Simulation summary

* Re₅Ni in Cmmm, at 7.5 GPa: SCAN density of states within about 0.2 eV of the Fermi energy 0.693 states/eV per atom
* wurtzite gallium monophosphide, at 1.5 GPa: rev-vdW-DF2 enthalpy difference with respect to the P63/mmc structure -495.9 meV per atom
* CuP₂SbSe₆ in C2: PBE+D3(BJ) enthalpy of formation -0.10 eV per atom
* ordered Hf₀.₅Ti₀.₅O₂ in Pmn2₁, -1.5% uniaxial strain along [010]: DFT (PBEsol) strain energy 0.901 meV per atom, longitudinal stress in uniaxial tension (+) or compression (−) -0.961 GPa
* Li₃Au in Fm3̄m: PBE+D4 stiffness matrix element C44 30.51 GPa, Poisson's ratio from the Hill-averaged bulk and shear moduli 0.354
* rutile GeO2 in P42/mnm: PBE+D3(BJ) calculated direct band gap 1.384 eV [measured: band gap 4.68 eV (rutile)]
* MgGeSn₄O₆ in P4mm, at 6 GPa: rev-vdW-DF2 unit cell dimension a 3.797 Å, cell length c 12.27 Å, crystallographic density Dx 6.269 g/cm³, mean nearest-neighbour distance 2.125 Å, minimum first-shell distance around O 1.960 Å, maximum first-shell O–neighbour separation r_max 2.238 Å
* IrNi₃Ge₂Si₂ in Pm, +4.5% biaxial strain in the (100) plane: DFT (r2SCAN) density of states within about 0.2 eV of the Fermi energy 0.358 states/eV per atom
* PbZnTe₂ in R3m: TASK calculated band-gap energy 1.39 eV
* Sr₂TiSnO₆ in Pmm2: hybrid DFT (HSE06) calculated direct band gap 4.391 eV
* HfPtS₄ in P2/m: PBE+D3(BJ) enthalpy of formation -0.99 eV per atom
* Ti₃TaSi₈ in Cm: DFT (PBE) density of states within about 0.4 eV of the Fermi energy 0.354 states/eV per atom
* LuIn₃ in Pm3̄m: revPBE lowest optical-branch frequency at the BZ center (negative for an imaginary mode) 79.87 cm⁻¹
* CaMgF₄ in P4/mmm, +2% biaxial strain in the (100) plane: PW91 calculated direct band gap 6.249 eV
* GaInO₃ in R3̄: SevenNet-0 (machine-learned potential) (remark: without LO-TO splitting) highest-frequency Γ mode without LO–TO splitting 608 cm⁻¹
* AlB₇N₈ in Cmm2, -1% uniaxial strain along [100]: HSE06@PBE calculated direct band gap 5.468 eV
* MgZnGeO₄ in I2₁2₁2₁: MACE-MPA-0 (machine-learned potential) lowest optical-branch frequency at the BZ center (negative for an imaginary mode) 85.46 cm⁻¹
* 1T-stannic selenide: DFT-LDA (remark: without LO-TO splitting) highest-frequency Γ mode without LO–TO splitting 243 cm⁻¹
* ordered In₀.₇₅Ga₀.₂₅Te in I422, -1.6% uniaxial strain along [001]: optB88-vdW volume per atom 32.7 Å³/atom
* CdPSe3 in R-3, +2% biaxial strain in the (0001) plane, other dimensions held: r²SCAN+D3(BJ) strain energy 6.388 meV per atom, direction-averaged in-plane stress σip (positive for tension) 2.158 GPa
* Cd₄CuGaO₆ in P2/m: DFT-LDA (remark: doubtful) density of states within about 0.4 eV of the Fermi energy 0.172 states/eV per atom
* zirconium oxide in Pca2₁, +2.4% uniaxial strain along [100], other dimensions held: HSE06@PBE calculated band-gap energy 5.90 eV [measured: unstrained ZrO2 (phase not stated): band gap 5.8 eV (indirect)]
* ordered Sn₀.₇Si₀.₃ in Imm2: DFT (PBEsol) enthalpy of formation 0.15 eV per atom
* diamond-cubic germanium in Fd3̄m: GFN1-xTB (tight binding) (remark: without LO-TO splitting) highest-frequency Γ mode without LO–TO splitting 227 cm⁻¹ [measured: highest zone-centre phonon 301 cm⁻¹ (Raman spectroscopy)]